Computed values

Compound  Symmetry  System  Functional  Result  experiment
CaHgSnSe3  #174  same cell size and shape as CaHgGeSe3  hybrid DFT (HSE06)  calculated bandgap energy 0.68 eV  -
titanium mononitride  -  (001) in-plane biaxial strain of -1%  MEAM (force field)  atomic volume 9.4 Å³ per atom  unstrained TiN (Fm-3m): volume 9.51 Å³/atom (diffraction)